Compound; Symmetry; Case; Method; Remark; Result; lab value
C₁₀H₁₅N₃S₈; P1, No. 1; -; SevenNet-0+D3(BJ) (machine-learned potential); -; lowest optical phonon at the zone centre (negative if imaginary) 48.31 cm⁻¹; -
SrSnZnSb₂; Cmc2₁, No. 36; -; DFT-r2SCAN; -; density of states within about 0.2 eV of the Fermi level 0.105 states/eV per atom; -
ordered Mg₀.₁₂₅Cd₀.₇₅Zn₀.₁₂₅S; P4̄2m, No. 111; at 1 GPa; DFT-r2SCAN; -; electron effective mass 0.18 electron masses; -
Co₆CuAg; Pmm2, No. 25; at 10 GPa; DFT (LDA); -; "density of states within about 0.2 eV of the Fermi level 1.118 states/eV per atom; spin polarisation near the Fermi level -70.98 %; largest spin moment on one atom 1.641 μB"; -
Zr₃Ni₂Cu; P4/mmm, No. 123; -; DFT-r2SCAN; -; "density 7.581 g/cm³; mean distance to the nearest neighbour 2.775 Å; lattice constant a 3.234 Å; lattice constant c 9.519 Å; mean distance from the Ni site to its 14 nearest neighbours 2.956 Å"; -
Ag₃PtCu₂Al₁₀; Amm2, No. 38; -; DFT-r2SCAN; -; formation energy -0.11 eV per atom; -
Cu₂Sn₃ZnO₆; P4mm, No. 99; on the lattice of Cd2Sn3ZnO6; r2SCAN+rVV10; -; "mean distance to the nearest neighbour 2.054 Å; mean distance from the Cu site to its 4 nearest neighbours 1.974 Å"; -
PbIn2SnO6; R-3; at 6 GPa; DFT-r2SCAN; doubtful: two programs disagree under PBEsol; hole mass (harmonic mean over directions) 1.437 m_e; -
NbRh₃; P6₃/mmc, No. 194; -; PBEsol+SOC; -; computed band gap 0.00 eV; -
Co5Cu; P2/m; -1.5% biaxial strain in the (010) plane; PET-OMat-S (machine-learned potential); -; volume 10.8 Å³ per atom; -
Ni3Sn4; C2/m; -; DFT-r2SCAN; -; "lattice constant a 12.19 Å; lattice constant b 4.060 Å; lattice constant c 5.206 Å; density 8.691 g/cm³; mean distance to the nearest neighbour 2.586 Å; β of the conventional cell 105.1 °"; a = 12.214, b = 4.06, c = 5.219 Å (diffraction, on the paper's own axes), density = 8.65 g/cm³ (298 K)
CH₃N₃O₂S; P1̄, No. 2; at 0.5 GPa; HSE06+D3(BJ); -; computed band gap 5.73 eV; -